Computed values

compound  space group  case  functional  remark  result  experimental value
B2 CoFe  Pm-3m  -  PBEsol  -  atomic volume 11.0 A^3/atom  volume = 11.66 Å³/atom (diffraction)
(100) K<sub>5</sub>Ba<sub>2</sub>Sb<sub>3</sub> surface  I4/mmm  8.7 Å thick  r²SCAN+D3(BJ)-ATM  doubtful: it includes the strain energy of another functional's geometry  surface energy γ 0.43 J m-2  -
Pb₃SSeTe  P3m1, trigonal  neutral antisite sulfur on the selenium sublattice, 24-atom cell, from the pure elements  PET-MAD-S 1.6 (machine-learned potential)  -  E<sub>form</sub> 0.02 eV  -
AgInSTe  R3m  -  SevenNet-l3i5 (machine-learned potential)  -  enthalpy of formation -0.25 eV/atom  -